First-principles data

rMS-RPBEl run on Ga2Nb4GeC [P-3m1] finished: electronic density of states near the Fermi level (within about 0.2 eV) = 0.535 states/eV per atom
MVS run on LaTeSe2O [P4/nmm], +2.25% equibiaxial strain in (001) finished: electronic density of states near the Fermi level (within about 0.2 eV) = 0.171 states/eV per atom
optB88-vdW run on Ga2Mn2Y2C [C2/m] finished: electronic density of states near the Fermi level (within about 0.2 eV) = 0.833 states/eV per atom, DOS spin polarization near EF = -18.07 %
HSEsol run on ZrCo2Si2 [I4/mmm] finished: electronic density of states near the Fermi level (within about 0.2 eV) = 0.293 states/eV per atom
r²SCAN+rVV10 run on NiPt [P2_13] finished: electronic density of states near the Fermi level (within about 0.2 eV) = 0.793 states/eV per atom, DOS spin polarization near EF = -61.77 %, highest spin magnetic moment among all atomic sites = 1.008 μ_B; vs observed: Ni0.5Pt0.5 (alloy, Fm-3m): ordered moment = 0.28 μB (for Ni, magnetic diffuse neutron scattering)
HSE run on tungsten diarsenide [C2/m] finished: electronic density of states near the Fermi level (within about 0.2 eV) = 0.305 states/eV per atom
r²SCAN run on RhSi2 [Fm-3m], lattice fixed to that of RhGe2 finished: electronic density of states near the Fermi level (within about 0.2 eV) = 0.349 states/eV per atom, mean carrier speed at the Fermi energy = 8.004 10⁵ m/s, Hill-averaged shear modulus GH = 20.71 GPa, aggregate Young's modulus Y (VRH) = 57.70 GPa, C11 = 106.2 GPa, C12 = 81.70 GPa
r²SCAN run on Fe3Mn [Pmma] finished: electronic density of states near the Fermi level (within about 0.2 eV) = 0.732 states/eV per atom, DOS spin polarization near EF = -61.24 %, highest spin magnetic moment among all atomic sites = 3.606 μ_B
optB88-vdW run on BaCu2SnGe [I4mm], +2.4% biaxial strain in the (001) plane finished: electronic density of states near the Fermi level (within about 0.2 eV) = 0.427 states/eV per atom
SOGGA run on NiPt2Si3 [R3m] finished: electronic density of states near the Fermi level (within about 0.2 eV) = 0.391 states/eV per atom
GGA-PBEsol run on IrV4Nb [F-43m] finished: electronic density of states near the Fermi level (within about 0.2 eV) = 1.269 states/eV per atom, Hill-averaged shear modulus GH = 82.45 GPa, aggregate Young's modulus Y (VRH) = 220.4 GPa, C11 = 331.6 GPa, C12 = 171.9 GPa, C44 = 84.25 GPa
GGA-PBEsol run on lithium ozonide [Imm2], applied [010]–[100] shear of +1.2% finished: electronic density of states near the Fermi level (within about 0.2 eV) = 0.189 states/eV per atom, mean carrier speed at the Fermi energy = 3.525 10⁵ m/s, energy relative to the unstrained structure = 0.128 meV/atom, τ = 0.368 GPa
GGA-PBEsol run on Re4YBaP4 [P4/mmm], pressurized to 3 GPa finished: electronic density of states near the Fermi level (within about 0.2 eV) = 0.564 states/eV per atom, Hill-averaged shear modulus GH = 60.25 GPa, aggregate Young's modulus Y (VRH) = 156.5 GPa, C11 = 292.1 GPa, C12 = 68.62 GPa, C13 = 87.59 GPa
AM05 run on NiPd4Ru4 [I4/mmm], uniaxial strain ε = +1% along [001] finished: electronic density of states near the Fermi level (within about 0.2 eV) = 1.499 states/eV per atom
r²SCAN-L run on In5N2As2Sb [Cm] finished: electronic density of states near the Fermi level (within about 0.2 eV) = 0.101 states/eV per atom
LDA run on Ni3CoHf2Si4 [Cm], applied [001]–[010] shear of +0.75% finished: electronic density of states near the Fermi level (within about 0.2 eV) = 0.688 states/eV per atom